Calculated properties

At the vdW-DF-cx level, AlCl3 (C2/m) shows a mean atomic volume of 23 Å³/atom. In the lab, AlCl3 (C2/m) shows a volume of 22.09 Å³/atom (diffraction).